First-principles data

BiP3Se2Te4 in Imm2, at 4 GPa / PET-OMAD-S (machine-learned potential) / average volume per atom 23.0 Å^3/atom
Ni₂Hf₃Si₃ in Cmcm / r²SCAN / average volume per atom 15.0 Å^3/atom; vs measured: volume = 15.35 Å³/atom (diffraction)
Pd₂Pt₂GeSi₃ in Pm, pressure: 5 GPa / r²SCAN / cell length a 5.577 Å / lattice parameter b 3.545 Å / c 6.025 Å / ρ_calc 10.59 g cm⁻³ / avg. NN distance rNN 2.427 Å / shortest Pt–neighbor distance in the first coordination shell 2.411 Å
Cd₅S₂Se₂Te in I4̄m2, -4.5% uniaxial strain parallel to [001] / PET-OMat-S (machine-learned potential) / minimum optical phonon frequency ω_min at the Γ point (imaginary modes negative) 32.56 1/cm
TaVN2 in P-6 / LAK (remark: doubtful: it includes the strain energy of another functional's geometry) / formation energy per atom -1.15 eV per atom
PtSeTe in P3̄m1, P3̄m1 chemical order, 25% hetero-pairs / r²SCAN+rVV10 / average DOS within approximately ±0.4 eV of the Fermi level 0.295 states/eV per atom
Pt₃IrMo₄ in Pmm2 / PW91 / average DOS within approximately ±0.2 eV of the Fermi level 0.597 states/eV per atom
SnMn₆GeC₂ in P4/mmm, +1% uniaxial strain parallel to [001] / PBE / computed energy gap 0.00 eV